| formula | space group | case | measured | theory | remark | result |
|---|---|---|---|---|---|---|
| TiNbSbO6 | P-1 | - | - | r²SCAN+U | - | bulk elastic modulus 115 GPa |
| La2Pd2Al | C2/c | - | - | r²SCAN | - | formation enthalpy -0.82 eV/atom |
| HgZn3Se4 | Pmn21 | Sn_Se | - | the study of a defect (r²SCAN+rVV10, against HSE06's band edges) | - | energy of formation of the defect with the Fermi energy at the gap centre, in the growth limit that favours it 2.10 eV; formation energy of the defect on its preferred site (Fermi level at midgap, most favourable chemical potentials) 2.10 eV |
| PaRu2Al | P4/mmm | - | - | r²SCAN | - | G 56 GPa; tensile modulus 153 GPa |
| La6Rh3Te | P21/m | - | - | r²SCAN+rVV10 | - | particle elongation (Gibbs–Wulff construction) 1.13; Wulff shape flatness 1.265; area-averaged γ of the equilibrium crystal shape (ECS) 0.83 J/m2; formation energy of a 5 nm nanoparticle -0.647 eV/atom; equilibrium morphology sphericity 0.92 |
| Tl2HgSnTe4 | I-42m | - | - | r²SCAN+rVV10 | - | minimum site-exchange energy of two unlike atoms 0.34 eV |
| AgCuHgSnSe4 | I-4 | - | - | HSE06+D3 | - | cell volume per atom 25.3 Å3/atom |
| FeIn8(PF6)7F6 | P1 | - | - | PBE0 | - | formation enthalpy -2.56 eV/atom |
| Nb2MnFe3 | P63/mmc | (10-10) surface, slab: large | - | r²SCAN | - | hydrogen adsorption energy calculated with the r²SCAN functional -1.083 eV |
| Pt7SnSi2 | I4/mmm | (001) surface | - | RPBE | - | O adsorption energy (RPBE) 1.23 eV; C adsorption energy (RPBE) 1.98 eV; difference in energy of adsorption (C minus O) at the GGA-RPBE level 0.755 eV |
| NZP-type calcium zirconium phosphate | - | - | - | r²SCAN+rVV10 | - | bulk elastic modulus 70 GPa |
| Ag2CuPS4 | I-4 | - | - | r²SCANh | - | cell volume per atom 20.0 Å3/atom |
| Cs2AlHF4 | P4/mmm | - | - | r²SCAN | - | bulk elastic modulus 26 GPa |
| Ag16In15AlSe16S16 | C2 | - | - | HSEsol | - | net magnetization 0.00 μ_B/atom |
| Li7NbO6 | R3 | (0001) surface | - | r²SCAN | - | r2SCAN E_ads(CH4, molecular) -0.10 eV |
| AgVI3 | R-3 | - | - | r²SCAN+U+rVV10 | - | bulk elastic modulus 24 GPa |
| Ag3SnTe3 | P21/c | (110) surface | - | r²SCAN+rVV10 | perhaps lowered by a distortion | surface energy 0.35 J/m2 |
| Hf11N12 | P-1 | dilute Si solute | - | r²SCAN | - | enthalpy of solution of Si substituting for N 3.41 eV; E_sol(Si_N) at the solubility limit 4.04 eV; Si_N defect relaxation volume ΔV_rel 9.6 Å3 |
| Mg2Pd3Au | P21/m | slab: large | - | RPBE | - | H adsorption energy (RPBE) -0.263 eV; energy of adsorption of H minus that of CO using the Hammer–Hansen–Nørskov revised PBE (RPBE) functional 0.83 eV |
| defect chalcopyrite mercury indium selenide | - | - | band gap 1.45 eV, band gap 1.58 eV (experimental column of Table 2) | HSE06 | - | calculated minimum direct energy gap 1.45 eV; calculated E_gap with SO coupling 1.31 eV |
| Ba2PtSb2 | C2/m | - | - | r²SCAN+rVV10 | - | formation enthalpy -1.11 eV/atom |
| MnFe5Ge3 | P-31m | - | - | r²SCAN | - | calculated density 8.10 g/cm3; energy relative to competing phases 106 meV atom⁻¹; cohesive energy of the solid 4.23 eV/atom; DOS at E_F 0.60 per eV per atom |
| InSb3Se6 | P21/m | - | - | r²SCAN | - | r2SCAN-calculated ε_inf 13.47 |
| ScPtSi2 | Pnma | - | - | r²SCAN | - | cell volume per atom 17.0 Å3/atom |